Crystal, Space group, Case, lab value, Functional, Result
orthorhombic Zr3N4, -, -, "Zr3N4 (cubic Th3P4 type, I-43d): band gap = 1.6 eV (direct; spectroscopy combined with theory, soft X-ray spectroscopy)", HSE06, theoretical direct band gap 1.98 eV
Ca2WO5, P21/c, -, -, HSE06, theoretical direct band gap 4.37 eV; theoretical electronic band gap E_g with SOC included 4.31 eV; mass density 5.55 g/cm^3; decomposition energy (negative if stable) 49 meV atom⁻¹
orthorhombic Ca2Si, -, "gap: HSE06, wavelength: 589, thickness: 500", "Ca2Si (Pnma): refractive index = 3.53 (film, transmission and reflection spectra)", "an independent-particle absorption spectrum (r2SCAN, shifted to HSE06's gap)", theoretical absorption onset offset E_onset − E_g 0.40 eV; 589 nm refractive index 4.56; birefringence at 589 nm 1.073
Ti4AgIn, Cmmm, -, -, r²SCAN, "r2SCAN electron-phonon resistivity at room temperature in the lowest-resistivity direction, including any SOC correction 34.04 μΩ cm"
ordered FeGa0.2Al0.8, P4/mmm, -, -, "r2SCAN+DMFT at 600 K with a fixed double counting, paramagnetic, with an assumed rate for phonons", electrical resistivity at 600 K from dynamical mean-field theory 99 μΩ cm; thermoelectric power calculated within DMFT at 600 K -6.9 μV/K
Zn2In2S5, R3m, -, "band gap = 2.7 eV (IIIa, 300 K, direct, E perpendicular to c, absorption)", r2SCAN+rVV10, theoretical E_gap 0.37 eV
NiAl2, I4/mmm, -, -, r²SCAN, ΔE_f -0.48 eV atom⁻¹
Ti3SnN2, P6_3/mmc, -, -, "r2SCAN, harmonic", "lowest zone-center optical phonon frequency from r2SCAN (imaginary modes shown as negative) 63 cm⁻¹; largest vibrational wavenumber at the Brillouin-zone centre (r2SCAN, LO shift omitted) 517 cm⁻¹; min. cell-doubling phonon freq. (r2SCAN, imaginary as negative) 36 cm⁻¹; phonon ω_min (r2SCAN, negative if imaginary, else 0) 0 cm⁻¹; maximum phonon wavenumber at the r2SCAN level 548 cm⁻¹; r2SCAN phonon frequency averaged over all modes 309 cm⁻¹"
Ce4Ge5Si2, Cm, -, -, r²SCAN, mass density 6.43 g/cm^3; decomposition energy (negative if stable) 20 meV atom⁻¹; crystal binding energy relative to isolated atoms 4.79 eV atom⁻¹; electronic density of states at the Fermi level N(E_F) 0.66 per eV per atom
SrAgTeF, P4/nmm, -, -, r2SCAN+rVV10, "κ_L along the highest-κ direction at room temperature (r2SCAN, BTE) 1.06 W m-1 K-1"
YMg3Ga2, Immm, -, -, r²SCAN, cell volume per atom 21.7 Å^3/atom
Be2TeS, I-42d, -, -, HSE06, theoretical direct band gap 2.97 eV; mass density 4.11 g/cm^3; decomposition energy (negative if stable) 70 meV atom⁻¹